First-principles data

Compound; Symmetry; Case; Functional; Remark; Result; lab value
cubic Al2 F6 Pd1; Fm-3m, no. 225; -; PBEsol; doubtful: two programs disagree under PBEsol; lowest optical phonon at the zone centre (negative if imaginary) -98.10 cm⁻¹; -
monoclinic La1 O8 Ta2 Y1; P2, no. 3; (001) in-plane biaxial strain of -2.4%; r2SCAN; -; "longest distance from Ta to its first shell of neighbours 2.255 Å; strain normal to the (001) plane 1.888 %"; -
3C-BaOsO3; -; under an applied pressure of 12 GPa; BEEF-vdW; without LO-TO splitting; highest zone-center phonon 620 cm-1; -
cubic LaFeO3; Pm-3m, no. 221; -; CHGNet 0.3.0 (machine-learned potential); -; lowest optical phonon at the zone centre (negative if imaginary) -145.9 cm⁻¹; -
rhombohedral Cd4 Mg1 Se5; R3m, no. 160; -; vdW-DF-cx; doubtful: it includes the strain energy of another functional's geometry; formation energy -0.67 eV/atom; -
FeAs2O; Pmc21; -2.4% uniaxial strain along [100]; rVV10; -; "highest zone-centre vibration of the computed cell 518.4 cm⁻¹; largest spin moment on one atom 2.851 μB; energy relative to the unstrained cell 3.718 meV/atom; uniaxial stress, positive in tension -2.568 GPa"; -
trigonal As2 Ca1 Mg2 O8; P-3, no. 147; cell parameters taken from CaMg2P2O8; HSE06; -; calculated smallest direct gap 6.080 eV; -
BaMn2PAs; I4mm; -; WC; -; magnetic moment 0.60 μB/atom; -
CGe2Si5; I-42m; +2.25% shear strain between [110] and [001]; PBEsol; -; lowest optical phonon at the zone centre (negative if imaginary) 136.0 cm⁻¹; -
cubic Pt1 Sn1 Zr1; F-43m, no. 216; uniaxial [001] strain of +1.5%; r2SCAN; -; volume 21.8 Å³/atom; -
Ta6CN2; P312; -; r2SCAN+SOC; -; volume 13.4 Å³/atom; -
La3YBi4; Cmmm; +2.25% shear strain between [100] and [001]; PET-OMat-S (machine-learned potential); -; lowest optical phonon at the zone centre (negative if imaginary) 43.44 cm⁻¹; -
cubic Rh1 Ru1 Zr2; Fm-3m, no. 225; -; PET-OMat-S (machine-learned potential); -; lowest optical phonon at the zone centre (negative if imaginary) 121.5 cm⁻¹; -
trigonal Ga1 In2 N6 Sc3; P3m1, no. 156; -; r2SCAN+D3(BJ); -; volume 14.1 Å³/atom; -
zinc-blende AlAs; F-43m, no. 216; -; MS2; -; volume 23.0 Å³/atom; volume 22.67 Å³/atom (diffraction)
L12 Mn3Ge; Pm-3m; -1% biaxial strain in the (001) plane; r2SCAN; -; "density of states within about 0.2 eV of the Fermi level 0.602 states/eV per atom; mean Fermi velocity 2.755 10⁵ m/s; spin polarisation near the Fermi level -43.08 %; largest spin moment on one atom 3.223 μB; energy relative to the unstrained cell 1.849 meV/atom; mean in-plane stress, positive in tension -2.142 GPa"; unstrained Mn3Ge (Pm-3m): ordered moment 0.87 μB (powder, for Mn, saturation magnetisation per Mn)